Computed values

* monoclinic Na2Li2MoO4 [C2/m]: PET-OMat-S (machine-learned potential) (remark: without LO-TO splitting) highest optical phonon frequency at Γ 611 cm⁻¹
* hexagonal Yb3InN2 [P63/mmc]: PET-OMat-S (machine-learned potential) (remark: doubtful: it relaxed to a cell whose proportions differ from the given one's by over 8%; without LO-TO splitting) highest optical phonon frequency at Γ 480 cm⁻¹
* B2 iron rhodium [Pm-3m]: PET-OMat-S (machine-learned potential) (remark: without LO-TO splitting) highest optical phonon frequency at Γ 191 cm⁻¹
* ScSbSe3, 2D slab, -0.8% biaxial strain in its plane: DFT (r2SCAN) (remark: without LO-TO splitting) highest optical phonon frequency at Γ 286 cm⁻¹
* hexagonal TiCoGe [P63mc]: hybrid DFT (HSE06) (remark: without LO-TO splitting) highest optical phonon frequency at Γ 287 cm⁻¹
* monoclinic Ba2PbWO6 [C2/m]: PET-OMAD-S+D3(BJ) (machine-learned potential) (remark: without LO-TO splitting) highest optical phonon frequency at Γ 776 cm⁻¹
* rhombohedral Sb2S2Se [R3m]: r²SCAN+D3(BJ) (remark: without LO-TO splitting) highest optical phonon frequency at Γ 272 cm⁻¹
* monoclinic C4H16Cl4FeN2 [P21/c], at 2 GPa: rVV10 (remark: without LO-TO splitting) highest optical phonon frequency at Γ 3216 cm⁻¹
* tetragonal Bi2RuFeO6 [P4/mmm]: MACE-MPA-0 (machine-learned potential) (remark: without LO-TO splitting) highest optical phonon frequency at Γ 636 cm⁻¹
* Hg2Zn6S7Se [P3m1]: Stillinger-Weber (force field) (remark: without LO-TO splitting) highest optical phonon frequency at Γ 458 cm⁻¹
* orthorhombic FeCo5Ga6 [Immm]: PET-OMat-S (machine-learned potential) (remark: without LO-TO splitting) highest optical phonon frequency at Γ 270 cm⁻¹
* SnGe4Si7 [P3m1]: PET-MAD-S 1.6 (machine-learned potential) (remark: without LO-TO splitting) highest optical phonon frequency at Γ 483 cm⁻¹
* rhombohedral Pd2Co3Ni2 [R3m]: SevenNet-0 (machine-learned potential) (remark: without LO-TO splitting) highest optical phonon frequency at Γ 309 cm⁻¹
* trigonal Nb2Co4Si3 [P-3m1]: DFT-LDA (remark: without LO-TO splitting) highest optical phonon frequency at Γ 382 cm⁻¹
* tetragonal PdZnIn4 [P4/mmm]: DFT (PBEsol) (remark: without LO-TO splitting) highest optical phonon frequency at Γ 171 cm⁻¹
* monoclinic ScPb2TaO6 [P21/c]: MACE-MPA-0+D3(BJ) (machine-learned potential) (remark: without LO-TO splitting) highest optical phonon frequency at Γ 781 cm⁻¹; vs measured: ScPb2TaO6 (Fm-3m): highest zone-centre phonon = 823 cm⁻¹ (single crystal, Raman scattering)
* tetragonal YTiPt2 [P4/mmm]: PET-OMAD-S (machine-learned potential) (remark: without LO-TO splitting) highest optical phonon frequency at Γ 311 cm⁻¹
* orthorhombic MoCuO4 [Cmmm]: MACE-MPA-0 (machine-learned potential) (remark: without LO-TO splitting) highest optical phonon frequency at Γ 611 cm⁻¹
* cubic Sr2AgSb [Fm-3m]: DFT (PBEsol) (remark: without LO-TO splitting) highest optical phonon frequency at Γ 118 cm⁻¹
* cubic dinickel silicide (Ni2Si) [Fm-3m], on the lattice of Pd2Si: PET-OMat-S (machine-learned potential) (remark: without LO-TO splitting) highest optical phonon frequency at Γ 248 cm⁻¹
* W2CoPd4Cu [P4/mmm]: SevenNet-0 (machine-learned potential) (remark: without LO-TO splitting) highest optical phonon frequency at Γ 198 cm⁻¹
* cubic TaRuFeIn [F-43m]: DFT (PBEsol) (remark: without LO-TO splitting) highest optical phonon frequency at Γ 243 cm⁻¹
* monoclinic C2H6Hg2O6S2 [C2/c], at 6 GPa: MACE-MPA-0+D3(BJ) (machine-learned potential) (remark: without LO-TO splitting) highest optical phonon frequency at Γ 3134 cm⁻¹
* Sn3S5Te [P31m]: rev-vdW-DF2 (remark: without LO-TO splitting) highest optical phonon frequency at Γ 307 cm⁻¹